{"formula": "AlH3", "sg": "R-3c", "case": "-0.75% biaxial strain in the (0001) plane", "xc": "DFT (PBEsol)", "compression modulus [GPa]": 40, "expt.": "unstrained AlH3 (R-3c): bulk modulus 47.9 GPa (298 K, DAC XRD compression)"}
{"formula": "marcasite FeS2", "sg": "Pnnm", "xc": "DFT (PBEsol)", "atomic volume [Å³ per atom]": 13.0, "expt.": "volume 13.61 Å³/atom (diffraction)"}
{"formula": "lithium fluoride", "xc": "GW (G0W0 from LDA)", "calculated energy band gap [eV]": 13.99, "expt.": "band gap 13.6 eV (direct)"}
{"formula": "BN", "sg": "P63/mmc", "xc": "PET-OMAD-S (machine-learned potential)", "atomic volume [Å³ per atom]": 5.3, "expt.": "BN (F-43m): volume 5.91 Å³/atom (diffraction)"}